Benchmark for K3GdAs2S8 (C2/c)

### Volume
| source | value | notes |
|---|---|---|
| PBE+U | 29.39 Å³/atom | calculated |
| r²SCAN+rVV10 | 26.82 Å³/atom | calculated |
| lab | 27.30 Å³/atom | 200 K, diffraction |